| Compound | Symmetry | System | experiment | Theory | Result |
|---|---|---|---|---|---|
| LaPtIn3 | I4mm | - | - | r²SCAN | density of states within about 0.2 eV of the Fermi energy 0.463 states/eV per atom; ħω_p (directional average) 4.743 eV; Drude ħω_p (ab-plane component) 4.906 eV; ω_p ∥ c 4.398 eV; directionally averaged resistivity–mean free path product 15.30 10⁻¹⁶ Ω m²; product of resistivity and electron mean free path in the ab plane 14.15 10⁻¹⁶ Ω m² |
| Ta2Ni | I4/mmm | - | - | AM05 | density of states within about 0.2 eV of the Fermi energy 0.929 states/eV per atom; avg. Fermi velocity v_F 3.901 10⁵ m/s |
| Mg2LaCu2 | I4/mmm | - | - | PET-OMat-S (machine-learned potential) | Voigt–Reuss–Hill shear modulus 16.18 GPa; Young's modulus E in the Hill approximation 44.10 GPa; C11 63.39 GPa; C12 51.37 GPa; C13 43.08 GPa; C33 82.60 GPa |
| AlGa2As3 | No. 156 | (0001) in-plane biaxial strain of +2.4% | - | PET-OMat-S (machine-learned potential) | total energy per atom referenced to zero strain 12.10 meV per atom; mean in-plane stress σ_∥ (positive = tensile) 3.248 GPa |
| WNbVC3 | No. 107 | +0.5% strain applied along the [100] axis | - | PBEsol | density of states within about 0.2 eV of the Fermi energy 0.481 states/eV per atom; total energy per atom referenced to zero strain 0.345 meV per atom; σ_uniaxial (tensile > 0) 2.273 GPa |
| BaSnN | P42/mmc | - | - | MACE-MPA-0 (machine-learned potential) | bulk modulus 40 GPa |
| Mg2SrH6 | No. 123 | at a pressure of 8 GPa | - | DD-r²SCANH | calculated band-gap energy 4.9 eV |
| wurtzite cadmium selenide | No. 186 | - | volume = 28.05 Å³/atom (diffraction) | r²SCAN | volume per atom 29 Å^3/atom |